Simulation summary

Calculations on La$_2$MnAlO$_6$ (#123) (at 12 GPa) with PBE yield a cell length a of 3.791 Å, a lattice parameter c of 7.527 Å, a density ρ of 6.995 g cm⁻³, an average nearest-neighbor distance of 2.034 Å, a shortest Al–X distance (X in the first shell) of 1.842 Å and a longest Al bond length in the first coordination shell of 1.896 Å.
Calculations on Cd$_5$S$_2$SeTe$_2$ (#119) (+1.2% uniaxial strain along [001]) with PBE yield a mean transverse strain ε$_{trans}$ of -0.470 %.
Calculations on sinoite (Si$_2$N$_2$O) (+1% uniaxial strain along [001]) with PBE yield a volume per atom of 12.3 Å³ per atom. Experimentally, unstrained Si2N2O (Cmc21) has a volume of 11.81 Å³/atom (diffraction).
Calculations on Ga2B3N4As (Imm2) with MACE-MPA-0 (machine-learned potential) (remark: doubtful: it relaxed to a cell whose proportions differ from the given one's by over 8%) yield a formation energy of -0.28 eV per atom.
Calculations on LaTeCl (#129) (-1.2% uniaxial strain along [110]) with r2SCAN yield a calculated min. direct gap of 0.952 eV.
Calculations on Lu2Si2O7 (C2/m) (+1.2% uniaxial strain along [100]) with PBEsol yield a volume per atom of 12.6 Å³ per atom. In experiments on unstrained Lu2Si2O7 (C2/m), the volume is 12.51 Å³/atom (293 K, diffraction).
With LDA, we obtain for a sheet of CoRhS2Br2 (on the lattice of CoCrS2Br2) (remark: doubtful) a workfunction of 5.93 eV.
With PBEsol, we obtain for Hg$_5$SeTe$_4$ (#8) (-0.5% biaxial strain in the (001) plane) a volume per atom of 33.3 Å³ per atom.
Calculations on pyrite-type NiS$_2$ (#205) (+2% biaxial strain in the (001) plane) with PBEsol yield a DOS near E$_F$ (about ±0.4 eV) of 0.700 states/eV per atom, a total energy per atom referenced to zero strain of 5.897 meV/atom and a mean biaxial stress (tension positive) of 3.416 GPa.
Calculations on FeCo$_2$Ni (#123) with EAM (force field) yield a bulk modulus of 161 GPa.
Calculations on MoSTe (#160) with GW (G0W0@PBEsol) yield a calculated min. direct gap of 1.846 eV.
Calculations on Ti$_3$W$_2$Cu$_5$ (#156) (at 10 GPa) with PBEsol yield a volume per atom of 13.2 Å³ per atom.
Calculations on Li3La (P4/mmm) with r2SCAN yield a DOS near E$_F$ (about ±0.2 eV) of 1.469 states/eV per atom, an average Fermi velocity of 1.740 10⁵ m/s and a relative energy E$_{rel}$ (reference: Fm$\bar{3}$m structure) of 89.20 meV/atom.
With MACE-MPA-0 (machine-learned potential), we obtain for Hf$_3$MoN$_2$ (#44) a formation energy of -1.07 eV per atom.
Calculations on Zr2Ir (I4/mcm) (+0.5% biaxial strain in the (001) plane) with WC yield a DOS near E$_F$ (about ±0.2 eV) of 1.114 states/eV per atom.
Calculations on Cd$_2$Ti$_2$P$_3$Cl$_3$ (#12) (at 6 GPa) with PBEsol0 yield a calculated min. direct gap of 1.868 eV.
With PBE+D3(BJ), we obtain for ZnSnO2 (P4mm) a static dielectric constant of 13.0.
With PBEsol, we obtain for a sheet of TiSn2S6 (-1.5% biaxial strain in its plane) an ionisation energy of 6.24 eV.
With r2SCANh, we obtain for BaZn2As2 (Pnma) (+3% uniaxial strain along [100]) a calculated min. direct gap of 1.011 eV.
Calculations on an ultrathin sheet of SnSSe with HSE06 yield a calculated min. direct gap of 2.110 eV.
With GW (G0W0@PBEsol), we obtain for cubic LaAlO3 (Pm-3m) (+3.38% shear strain between [001] and [110]) a calculated min. direct gap of 4.875 eV. In the lab, unstrained LaAlO3 (perovskite, R-3c) shows a band gap of 5.6 eV.
Calculations on HgSiSb2 (P4/mmm) with PBE (remark: doubtful: it includes the strain energy of another functional's geometry) yield a formation energy of 0.38 eV per atom.
Calculations on WC-type ZrTe (-0.75% biaxial strain in the (0001) plane) with PBE yield a lattice strain Δd/d$_0$ of the (0001) planes of 0.649 %.
With PBE, we obtain for an ultrathin sheet of BiCl$_3$ (+0.8% uniaxial strain in its plane, at right angles to a shortest lattice vector) a CBM effective mass of 0.81 m_0.